Task: estimate the PBEsol result for rhombohedral Ag$_2$CdMnCl$_6$ in R3, No. 146.
Answer: volume 22.3 Å³ per atom

Task: estimate the MACE-MPA-0 (machine-learned potential) result for Li4Mg in C2/m (+1.5% biaxial strain in the (001) plane).
Answer: volume 20.9 Å³ per atom

Q: What does LDA give for hcp iridium in P6$_3$/mmc, No. 194 (at 10 GPa)?
A: The volume is 13.7 Å³ per atom.
As measured, Ir (Fm-3m) at ambient pressure has a volume of 14.15 Å³/atom (diffraction).

Task: estimate the PBE result for cubic zirconium orthosilicate (ZrSiO$_4$) in F-43m, No. 216.
Answer: volume 23.8 Å³ per atom
In experiments on ZrSiO4 (I41/amd), the volume is 10.97 Å³/atom (diffraction).

Q: What does PBE give for Zr2TiSiO8 in I-4m2?
A: The volume is 11.9 Å³ per atom.

Task: estimate the PET-OMAD-S+D3(BJ) (machine-learned potential) result for θ-aluminum oxide (at 2.5 GPa).
Answer: volume 9.2 Å³ per atom
As measured, Al2O3 (C2/m) at ambient pressure has a volume of 9.37 Å³/atom (diffraction).

Task: estimate the PBE result for beta-lutetium pyrosilicate (+3% biaxial strain in the (001) plane).
Answer: volume 13.0 Å³ per atom
When unstrained Lu2Si2O7 (C2/m) is measured, the volume is 12.51 Å³/atom (293 K, diffraction).

Task: estimate the LDA result for rhombohedral AuNiS$_2$ in R-3m, No. 166.
Answer: volume 16.2 Å³ per atom